Computed values

r2SCAN+rVV10 gives Zr(CO$_{3}$)$_{2}$ (No. 159) a mean atomic volume of 13.5 Å3/atom.
In experiments on BN (P63mc), the formation enthalpy is -263.2 kJ/mol (powder, 298.15 K, fluorine bomb calorimetry). In experiments on BN (F-43m), the volume is 5.91 Å³/atom (diffraction). DFT-LDA predicts that w-BN (No. 186) (compare: structure) has a DFT-LDA atomic volume of 5.76 Å3/atom and an E$_{f}$ (LDA) of -1.542 eV per atom.
r2SCAN meta-GGA gives PaNi (No. 63) a formation energy of -0.32 eV per atom.
r2SCAN+rVV10 predicts that NiZnAsBr (I4/mmm) has a crystallographic density D$_{x}$ of 5.17 g/cm³, a ΔE vs. competing phases of 245 meV per atom, a cohesive energy E$_{c}$ of 3.10 eV per atom and a DOS(E$_{F}$) of 0.31 per eV per atom.
r2SCAN meta-GGA gives MnTh$_{2}$N$_{4}$ (No. 139) a mean atomic volume of 12.9 Å3/atom.
r2SCAN meta-GGA predicts that the (10$\bar{1}$) face of Fe$_{5}$Co$_{2}$Al$_{7}$ (No. 10) has an E$_{surf}$ of 2.32 J m-2.
r2SCAN meta-GGA predicts that BaAlSn$_{3}$ (No. 187) has a calculated energy gap of 0.00 eV.
r2SCAN meta-GGA gives Gd2RuO5 (Pnma) a crystallographic density D$_{x}$ of 7.29 g/cm³, a ΔE vs. competing phases of 152 meV per atom and a cohesive energy E$_{c}$ of 6.24 eV per atom.
r2SCAN meta-GGA gives Cu$_{2}$Al$_{2}$O$_{5}$ (No. 33) a calculated E$_{g}$^dir of 1.21 eV.
r2SCAN meta-GGA gives BaZnO2 (P3121) a modulus of elasticity in shear of 36 GPa and an elastic modulus of 97 GPa.
r2SCAN meta-GGA predicts that Cu$_{2}$RuO$_{4}$ (No. 74) has a crystallographic density D$_{x}$ of 6.40 g/cm³, a ΔE vs. competing phases of 69 meV per atom, a cohesive energy E$_{c}$ of 4.52 eV per atom and a DOS(E$_{F}$) of 0.15 per eV per atom.
r2SCAN meta-GGA predicts that SrW3 (P4/nmm) has a mean atomic volume of 25.8 Å3/atom.